According to CHGNet 0.3.0 (machine-learned potential), ZrO2 (P42/nmc) (remark: without LO-TO splitting) has a highest zone-center phonon of 582 cm⁻¹. When it is measured, the highest zone-centre phonon is 648 cm⁻¹ (tetragonal, powder, Raman spectroscopy).
At the PBEsol level, orthorhombic intermetallic Co₃NiTi₂ (Amm2) shows a density of 7.883 g/cm³, a mean distance to the nearest neighbour of 2.443 Å, a lattice constant a of 3.626 Å, a lattice constant b of 3.527 Å, a lattice constant c of 10.91 Å and a mean distance from the Ti site to its 14 nearest neighbours of 2.703 Å.
At the PBE+D3(BJ) level, monoclinic Sn₄S₃Se₅ (Cm) (Cm ordering, 54% unlike pairs) shows an energy relative to the Cm order with 46% unlike pairs of 0.030 meV/atom.
At the PBEsol level, monoclinic Ge₃Si₃N₈ (C2) (under biaxial strain of -1% in the (100) plane) shows a lattice constant a of 9.373 Å, a lattice constant b of 6.572 Å, a lattice constant c of 6.511 Å, a density of 4.754 g/cm³, a mean distance to the nearest neighbour of 1.758 Å and a shortest distance from Si to its first shell of neighbours of 1.728 Å.
At the GFN1-xTB (tight binding) level, fluorite-type NiSi₂ (under biaxial strain of -0.75% in the (001) plane) shows a volume of 15.0 Å³ per atom. In experiments on unstrained NiSi2 (Fm-3m), the volume is 13.17 Å³/atom (diffraction).
According to PBEsol, hexagonal tantalum manganese silicide TaMnSi (P-62m) has a formation energy of -0.61 eV per atom.
At the PBE level, hexagonal indium gallium oxide InGaO₃ (P6₃/mmc) shows a density of 6.429 g/cm³, a mean distance to the nearest neighbour of 2.017 Å, a lattice constant a of 3.369 Å, a lattice constant c of 12.22 Å and a mean distance from the In site to its 6 nearest neighbours of 2.218 Å. As measured, it has a = 3.31, c = 12.039 Å (diffraction).
At the LDA level, tetragonal barium bismuth niobium oxide Ba₂BiNbO₆ (P4/mmm) (external pressure of 1.5 GPa) shows a density of states within about 0.2 eV of the Fermi level of 0.125 states/eV per atom.
At the PBE level, tetragonal manganese sulfide MnS (I-4m2) (under biaxial strain of -2% in the (001) plane) shows a volume of 20.4 Å³ per atom. Experiment gives unstrained MnS (F-43m) a volume of 21.95 Å³/atom (diffraction).
According to SevenNet-0+D3(BJ) (machine-learned potential), rhombohedral Bi₂Te₂Se (R-3m) (under biaxial strain of -1.5% in the (0001) plane) has an energy relative to the unstrained cell of 2.289 meV/atom and a mean in-plane stress, positive in tension of -0.781 GPa.
At the PBEsol level, tetragonal perovskite SrZrO₃ shows a formation energy of -3.39 eV per atom. In experiments on SrZrO3 (Pnma), the formation enthalpy is -422.6 kcal/mol (298 K).
At the PET-MAD-S 1.6 (machine-learned potential) level, monoclinic intermetallic TiNbAl₆ (C2/m) shows a volume of 15.7 Å³ per atom.